{"compound": "ordered Si₀.₅Sn₀.₂₅Ge₀.₂₅", "space_group": "No. 157", "system": "ε_biax = -1% in the (0001) plane", "method": "PBE0", "computed band-gap energy [eV]": 1.40}
{"compound": "lanthanum oxyselenide (La₂O₂Se)", "space_group": "No. 164", "system": "+2% [0001] uniaxial strain, lateral dimensions fixed", "method": "DFT (PBEsol)", "computed band-gap energy [eV]": 2.23}
{"compound": "Mg3HgF8", "space_group": "C2/m", "method": "DFT (PBEsol)", "computed band-gap energy [eV]": 3.21}
{"compound": "β-copper(I) tetraiodomercurate(II)", "space_group": "No. 121", "system": "ε_biax = +1.2% in the (100) plane", "method": "GFN1-xTB (tight binding)", "hole eff. mass (directional harmonic avg.) [m0]": 1.425, "E_strain [meV per atom]": 0.857, "average in-plane normal stress (+ tensile, − compressive) [GPa]": 0.336}
{"compound": "LiRu3Si2", "space_group": "P6/mmm", "method": "PET-OMat-S (machine-learned potential)", "remark": "without LO-TO splitting", "highest-frequency Γ mode without LO–TO splitting [cm⁻¹]": 437}
{"compound": "fcc thorium", "system": "initial symmetry I4/mmm", "method": "DFT (PBEsol)", "average volume per atom [Å³ per atom]": 30.4, "experimental value": "volume = 32.86 Å³/atom (diffraction)"}
{"compound": "ordered In₀.₅Al₀.₅As₀.₅Sb₀.₅", "space_group": "No. 25", "method": "DFT (PBEsol)", "lowest Γ-point phonon frequency excluding acoustic modes (imaginary reported as negative) [cm⁻¹]": 53.94}
{"compound": "Ru₃Ir", "space_group": "No. 25", "system": "ε_biax = +3% in the (001) plane", "method": "PET-OMat-S (machine-learned potential)", "average volume per atom [Å³ per atom]": 14.5}